First-principles data

* Cu$_{2}$MgGeSe$_{4}$ (No. 121), lattice fixed to that of Cu$_{2}$CdGeSe$_{4}$: OFR2 calculated E$_{g}$ 0.18 eV
* Zr2Fe2Al (Immm), -3% uniaxial strain along [100]: v2-sregTM calculated E$_{g}$ 0.00 eV
* Cd$_{4}$MgHgSe$_{5}$Te (No. 8): AM05 calculated E$_{g}$ 0.37 eV
* Ga3AlAs2Sb2 (R3m), +1% uniaxial strain along [1-100]: Hartree-Fock calculated E$_{g}$ 5.50 eV
* Mg$_{2}$HfTiO$_{6}$ (No. 146): r2SCAN meta-GGA calculated E$_{g}$ 4.10 eV
* NaLi$_{2}$BiBr$_{6}$ (No. 148), under biaxial strain of +1.5% in the (0001) plane: TASK calculated E$_{g}$ 4.61 eV
* NiAs-type chromium monoselenide (No. 194): HSE06 hybrid DFT (remark: not the ground state) calculated E$_{g}$ 0.00 eV
* La$_{2}$NiZnSi$_{2}$ (No. 25), lattice fixed to that of Y$_{2}$NiZnSi$_{2}$: HSE06 hybrid DFT calculated E$_{g}$ 0.00 eV
* Pb$_{3}$CdSTe$_{3}$ (No. 38): TASK calculated E$_{g}$ 1.62 eV
* ordered AgBr$_{1.5}$Cl$_{0.5}$ (No. 6): rVV10+SOC calculated E$_{g}$ 0.00 eV
* GaY$_{2}$Ag (No. 225), lattice fixed to that of MgY$_{2}$Ag: HSE06 hybrid DFT calculated E$_{g}$ 0.00 eV
* ferroelectric LiNbO3 (R3c), +1% biaxial strain in the (11-20) plane, other dimensions held: DD-r²SCANH calculated E$_{g}$ 5.84 eV; vs observed: unstrained LiNbO3 (R3c): band gap = 3.76 eV (powder, diffuse reflectance)
* TiAuGa (No. 216), under biaxial strain of -1.2% in the (001) plane: TPSSh calculated E$_{g}$ 0.94 eV
* zinc monoxide (No. 160): r2SCAN meta-GGA calculated E$_{g}$ 1.20 eV; vs observed: ZnO (wurtzite, P63mc): band gap = 3.37 eV (bulk)
* Mg2SeS (P-4m2), 1 + 1 superlattice: LAK calculated E$_{g}$ 3.83 eV
* MgZn$_{2}$As$_{2}$ (No. 164), lattice fixed to that of MgZn$_{2}$P$_{2}$: evGW0@r²SCAN calculated E$_{g}$ 0.83 eV
* Na$_{2}$MgZnSb$_{2}$ (No. 115): MN12-L calculated E$_{g}$ 0.71 eV
* LiZn2ScSe4 (I-42m), at 1 GPa: PBEsol0 calculated E$_{g}$ 3.91 eV
* KInO2 (R3m): WC calculated E$_{g}$ 2.23 eV
* BaSrCrTaO$_{6}$ (No. 216), 6 GPa: HSE12 (remark: not the ground state) calculated E$_{g}$ 4.37 eV
* KLi$_{2}$VO$_{4}$ (No. 121): HSE06 hybrid DFT calculated E$_{g}$ 5.61 eV
* stannite-type Cu$_{2}$ZnSiTe$_{4}$, under biaxial strain of +1.2% in the (100) plane: r2SCAN meta-GGA calculated E$_{g}$ 0.44 eV; vs observed: unstrained Cu2ZnSiTe4 (stannite, I-42m): band gap = 1.47 eV (300 K, direct)
* MgScAlHfN$_{4}$ (No. 10): MS0 calculated E$_{g}$ 0.87 eV
* ScNb$_{2}$Zn (No. 123): BEEF-vdW calculated E$_{g}$ 0.00 eV
* Hf$_{2}$TaN (No. 65): HISS calculated E$_{g}$ 0.00 eV
* ordered Ge$_{0.5}$Si$_{2.5}$N$_{4}$ (No. 216), [111] axis strained uniaxially by -1.6%: GAM calculated E$_{g}$ 3.48 eV
* Cs$_{2}$PbF$_{6}$ (No. 164): AM05 calculated E$_{g}$ 3.89 eV
* Ti$_{4}$AsSiN$_{2}$ (No. 187): HSE12s+SOC calculated E$_{g}$ 0.00 eV
* SnS2 (P21): DFT (PBEsol) calculated E$_{g}$ 1.38 eV; vs observed: SnS2 (P-3m1): band gap = 2.28 eV (single crystal, XPS and inverse photoemission)
* SrCa2PbTe4 (P2/m): GW (G0W0@PBEsol) calculated E$_{g}$ 2.69 eV
* Mg3Sc2Rh (P4/mmm): AM05 calculated E$_{g}$ 0.00 eV
* SrCO3 (R3m), +0.75% uniaxial strain along [0001]: DFT-LDA calculated E$_{g}$ 4.33 eV